DFT results

## SrMgAg2Ga2 [P-3m1]
DFT-PBEsol results
lowest optical phonon at the zone centre (negative if imaginary): 67.44 cm⁻¹
resistivity from phonons at 300 K (in the basal plane): 11.31 μΩ cm
resistivity from phonons at 300 K (along c): 63.25 μΩ cm
electron-phonon coupling constant λ: 0.417
electrons' mean free path at 300 K: 9.302 nm

## CaTe4Tl2 [#66], on the lattice of CaIn2Te4
AM05 results
density of states within about 0.4 eV of the Fermi level: 0.227 states/eV per atom

## wurtzite Si0.5Ge0.5, +2.4% biaxial strain in the (0001) plane, other dimensions held
MS1 results
energy relative to the unstrained cell: 16.37 meV/atom
mean in-plane stress, positive in tension: 4.959 GPa

## Ga2SSeTe2Zn [#1], -0.8% biaxial strain in the (100) plane
DFT-HSE06 results
calculated band gap: 1.77 eV

## BGaP2 [#160], -1.5% uniaxial strain along [1-100]
PET-MAD-S 1.6+D3(BJ) (machine-learned potential) results
volume: 15.4 Å³ per atom

## GeSi5 [#156]
DFT-r2SCAN results
lowest optical phonon at the zone centre (negative if imaginary): 91.26 cm⁻¹
mean lattice thermal conductivity at 300 K: 72.62 W/(m K)
lattice thermal conductivity across the c axis at 300 K: 81.83 W/(m K)
lattice thermal conductivity along the c axis at 300 K: 54.20 W/(m K)
mean lattice thermal conductivity at 300 K with a single isotope of each element: 82.34 W/(m K)

## ordered CdS0.5Se0.25Te0.25 [#38]
DFT-r2SCAN results
lowest optical phonon at the zone centre (negative if imaginary): 31.14 cm⁻¹

## Ge2MgPdSr [#119]
DFT-HSE06 results
density of states within about 0.2 eV of the Fermi level: 0.258 states/eV per atom

## Hf2O6PbSr [#44], +1% uniaxial strain along [001]
HLE17 results
calculated smallest direct gap: 4.351 eV

## O7Si2SrZr [#5], +1% biaxial strain in the (001) plane
DFT-PBEsol results
lowest optical phonon at the zone centre (negative if imaginary): 49.25 cm⁻¹
mean electronic relative permittivity: 3.431
long-wavelength refractive index (mean over directions): 1.852

## MoRu5Si4 [#123]
DFT-PBEsol results
shear modulus (Hill average): 122.1 GPa
Young's modulus (Hill average): 320.4 GPa
elastic constant C11: 530.9 GPa
elastic constant C12: 148.0 GPa
elastic constant C13: 178.5 GPa
elastic constant C33: 486.2 GPa

## AgMg4Rh [#123]
MS-B86bl results
density of states within about 0.2 eV of the Fermi level: 0.276 states/eV per atom

## barium metavanadate (BaV2O6) [#12]
PBEsol+U results
calculated band gap: 2.99 eV

## magnesium telluride (MgTe) [#216], +0.8% biaxial strain in the (001) plane
DD-RSH-CAM results
calculated band gap: 3.56 eV
experiment: unstrained MgTe (F-43m): band gap 3.6 eV

## Ga2TeSe [R3m]
PBEsol+D3 results
shear modulus (Hill average): 18.87 GPa
Young's modulus (Hill average): 47.82 GPa
elastic constant C11: 84.00 GPa
elastic constant C12: 23.69 GPa
elastic constant C13: 17.10 GPa

## Cs2LiScCl6 [Fm-3m], at 1 GPa
DFT-PBEsol results
lowest optical phonon at the zone centre (negative if imaginary): 57.74 cm⁻¹
mean electronic relative permittivity: 3.348
long-wavelength refractive index (mean over directions): 1.830
birefringence (extraordinary less ordinary index): 0.000

## GeIn [#123]
AM05 results
remark: without LO-TO splitting
top optical phonon: 131 cm⁻¹

## AlHg4 [#71]
DFT-PBEsol results
energy of formation: 0.07 eV per atom

## Ag2AuMg3Pd6 [#12]
SevenNet-l3i5 (machine-learned potential) results
remark: without LO-TO splitting
top optical phonon: 236 cm⁻¹

## Hg2Mg4SeTe5 [P3m1]
DFT-r2SCAN results
lattice constant a: 4.556 Å
lattice constant c: 22.22 Å
density: 5.052 g/cm³
mean distance to the nearest neighbour: 2.756 Å
shortest distance from Te to its first shell of neighbours: 2.784 Å
longest distance from Te to its first shell of neighbours: 2.844 Å

## Cu2MgSc [#71]
DFT-HSE06 results
calculated band gap: 0.00 eV

## Ba2Br3ClH2 [#6]
N12 results
volume: 27.6 Å³ per atom

## N5Sc4Y [#71]
DFT-r2SCAN results
volume: 12.1 Å³ per atom

## NbSi4Ti3 [#25]
DFT-HSE06 results
density of states within about 0.2 eV of the Fermi level: 0.356 states/eV per atom